DFT results

Al2PSb [R3m], (11-20) surface, 16.6 Å film by LAK -> ionisation energy 4.91 eV
ordered W₀.₅Mo₀.₅Se₁.₅Te₀.₅ [P3m1, trigonal], antimony at the tellurium position, site fraction 1/4 by PBE+D3(BJ) (remark: doubtful) -> net spin magnetization integrated over the cell 0.418 μ_B, max. atomic spin moment ms 0.055 μ_B
Pt4SeS7 [P3m1] by PBE+D3(BJ) (remark: without LO-TO splitting) -> maximum zone-center phonon frequency (no LO-TO splitting) 351 cm^-1
NiPtGeSi [P2₁/m, monoclinic], (010) surface, 3.5 Å thin film by GGA-PBEsol -> computed bandgap energy 0.00 eV
B1 NaBr by PET-OMat-S (machine-learned potential) -> compression modulus 21 GPa [expt.: bulk modulus = 19 GPa (cubic, polycrystal, 293 K)]
ordered Ba₀.₇₅Sr₀.₂₅MoO₄ [P1, triclinic], fluorine at the oxygen position (site 16 of 16), site fraction 1/32 by GGA-PBEsol -> substitution energy E_sub 0.48 eV
MnBa₂O₃ [C2/c, monoclinic], (001) surface, 19.0 Å thin film by GGA-PBE (remark: not the ground state) -> electron affinity χ 1.57 eV
TiSc₂SiO₇ [Cm, monoclinic], neutral copper interstitial, pure-element reservoirs, 33-atom supercell by GGA-PBEsol -> defect formation energy 3.30 eV
bcc Fe [Im3̄m, cubic] by GGA-PBEsol -> magnetic moment per atom 2.09 μB per atom [expt.: saturation moment per atom = 2.216 μB (extrapolated to 0 K)]
Ti6GaAl5 [C2/m], neutral Al-on-Ti antisite (next to 6 Al, 2 Ga and 4 Ti), 36-atom cell by GGA-PBEsol -> density of states within about 0.4 eV of the Fermi energy 0.796 states/eV per atom
ordered PtGe₀.₅Si₀.₅ [Pmc2₁, orthorhombic], (010) surface, 12.0 Å thin film by rev-vdW-DF2 -> work function Φ 4.87 eV
ordered Hf₀.₅Ti₀.₅N [P2/m, monoclinic], vanadium at the titanium position (site 2 of 2), site fraction 1/6 by GGA-PBE -> substitution energy E_sub 1.46 eV
alpha-Si3N4 [P31c], Ge substituting for N (site 2 of 4), 1 in 16 by HSE (remark: doubtful: the run may have ended in a false, metastable or unconverged electronic or spin state) -> computed max. energy gap near EF 2.172 eV, computed energy of the lowest unoccupied state relative to the highest occupied state 0.000 eV, net spin magnetization integrated over the cell 0.000 μ_B, max. atomic spin moment ms 0.000 μ_B [expt.: undoped Si3N4 (P31c): optical gap = 5.6 eV (powder, diffuse reflectance edge)]
ordered Sn₀.₂₅Si₀.₂₅Ge₀.₅ [R3m, rhombohedral], neutral germanium-on-tin antisite (site 2 of 2), cell size N_atoms = 32 by LDA -> density of states within about 0.4 eV of the Fermi energy 0.075 states/eV per atom
TaSi₃C₄ [P3m1, trigonal], (112̄0) surface, 6.3 Å thin film by r²SCAN -> electron affinity χ 4.08 eV
Ga₄Sr [I4/mmm, tetragonal], cadmium at the gallium position (4-fold site), 5% Cd doping by optB88-vdW -> density of states within about 0.4 eV of the Fermi energy 0.246 states/eV per atom